First-principles data

C₂BrNO (space group P1̄), at 1.5 GPa
functional: r²SCAN+D3(BJ)
volume: 16 Å³ per atom

SiC (space group Imm2), at 8 GPa
functional: PBEsol
volume: 11 Å³ per atom
experiment: SiC (24-layer polytype, R3m) at ambient pressure: volume = 10.37 Å³/atom (diffraction)

RuAl₅ (space group Pmmm)
functional: r²SCAN+SOC
volume: 15 Å³ per atom

ZnIn₂Te₂Se₂ (space group C2)
functional: r2SCAN
volume: 31 Å³ per atom

WNb₂VC₄ (space group Pmm2)
functional: SevenNet-l3i5 (machine-learned potential)
volume: 11 Å³ per atom

Fe₃Ga (space group Immm), +2% uniaxial strain along [010]
functional: HSE06
volume: 13 Å³ per atom
experiment: unstrained Fe3Ga (Pm-3m): volume = 12.45 Å³/atom (diffraction)

Nb₂Mn (space group I4/mmm)
functional: r2SCAN
volume: 16 Å³ per atom

Hf₄PdAg (space group Cmmm)
functional: PBEsol
volume: 19 Å³ per atom

anti-ThCr2Si2-type Gd₂BiO₂, -1% biaxial strain in the (001) plane
functional: r2SCAN
volume: 21 Å³ per atom

LaGd₂Al₃Te₆ (space group P1)
functional: PBEsol
volume: 27 Å³ per atom

rock-salt silver monochloride (space group Fm3̄m), -1.6% uniaxial strain along [111]
functional: PET-OMAD-S (machine-learned potential)
volume: 20 Å³ per atom
experiment: unstrained AgCl (Fm-3m): volume = 21.33 Å³/atom (diffraction)

CrV₂ScN (space group P4/mmm)
functional: PET-OMat-S (machine-learned potential)
volume: 13 Å³ per atom

Na₃NbS₂Se₂ (space group Fmm2)
functional: r2SCAN
volume: 25 Å³ per atom

BSe (boron monoselenide) (space group P3̄m1)
functional: r²SCAN+rVV10
volume: 16 Å³ per atom

FeBe3 (space group P4/mmm), +0.8% uniaxial strain along [110]
functional: r2SCAN
remark: not the ground state
volume: 9 Å³ per atom

V₂Mo₃ (space group R3̄m)
functional: PET-OMat-S (machine-learned potential)
volume: 15 Å³ per atom

PbCd3Te4 (space group Cm)
functional: LDA
volume: 34 Å³ per atom

SrIn₂O₄ (strontium indium oxide) (space group Cmcm)
functional: SevenNet-l3i5 (machine-learned potential)
volume: 14 Å³ per atom
experiment: SrIn2O4 (Pnma): volume = 13.10 Å³/atom (diffraction)

W2Mo4CoRu3 (space group Amm2)
functional: HSE06
volume: 15 Å³ per atom

Rb₂HfBr₄I₂ (space group C2/m)
functional: r2SCAN
volume: 38 Å³ per atom

SmNi2P2 (space group Fmmm)
functional: PBEsol
volume: 14 Å³ per atom

SnGe₂C (space group Pmm2)
functional: r2SCAN
volume: 19 Å³ per atom

V₃Mo₂Ru (space group P4/mmm)
functional: PBEsol
volume: 14 Å³ per atom

Ca₃La₂ (space group R3̄m), at 4 GPa
functional: r2SCAN
volume: 35 Å³ per atom

β-Cu2HgI4 (space group I-42m)
functional: HISS
volume: 34 Å³ per atom
experiment: volume = 32.45 Å³/atom (diffraction)

Hf5ZrGa3N3 (space group Cm)
functional: HSE06
volume: 16 Å³ per atom

MnRhCoSi (space group F4̄3m)
functional: r2SCAN
volume: 12 Å³ per atom

Rb2CuAuO4 (space group Amm2)
functional: PBEsol
volume: 21 Å³ per atom

IrPd₂NiGe₂ (space group P4̄m2)
functional: GAM
volume: 15 Å³ per atom

MgAs2 (space group I4122)
functional: r²SCAN-L
volume: 24 Å³ per atom

ordered Ba₀.₅Ca₀.₅ZnAg (space group P3̄m1)
functional: r2SCAN
volume: 26 Å³ per atom

HfMoGe₂ (space group R3̄m)
functional: BEEF-vdW
volume: 18 Å³ per atom